Ga3AlN4 (space group Pm); GFN1-xTB (tight binding); V/N 12.8 Å³ per atom
I-AuBr (space group I41/amd), -1% biaxial strain in the (110) plane; PBE+D3(BJ); V/N 28.0 Å³ per atom; vs experimental value: unstrained AuBr (I41/amd): volume = 27.85 Å³/atom (diffraction)
monoclinic Sn$_3$SeTe$_2$ (space group C2/m, no. 12); r²SCAN; lattice constant a 7.655 angstrom; cell length b 13.29 angstrom; cell length c 7.656 angstrom; D$_{calc}$ 6.246 g/cm3; average nearest-neighbor distance ⟨d$_{NN}$⟩ 3.074 angstrom; conventional unit cell angle β 109.6 °
rhombohedral NaLiSb$_2$F$_{12}$ (space group R-3m, no. 166); PBE; computed bandgap 4.74 eV
trigonal CuIn$_2$ intermetallic (space group P-3m1, no. 164), at p = 2 GPa; PBE+D3(BJ); average DOS within approximately ±0.2 eV of the Fermi level 0.323 states/eV per atom; mean Fermi velocity ⟨v$_F$⟩ 11.15 10⁵ m/s
tetragonal zirconium ruthenium nitride (ZrRu$_2$N$_3$) (space group I4/mmm, no. 139); PBE; net magnetization 0.21 μ_B/atom
CdI2-type ferrous bromide; LDA; average DOS within approximately ±0.2 eV of the Fermi level 1.008 states/eV per atom; mean Fermi velocity ⟨v$_F$⟩ 1.107 10⁵ m/s; DOS spin polarization near E$_F$ -100 %; highest spin moment of any atom 3.338 Bohr magnetons; vs experimental value: ordered moment = 4.2 μB (for Fe, 4.2 K)
orthorhombic SiSn (space group Pmma, no. 51); rSCAN (remark: doubtful: it includes the strain energy of another functional's geometry); E$_f$ 0.16 eV atom⁻¹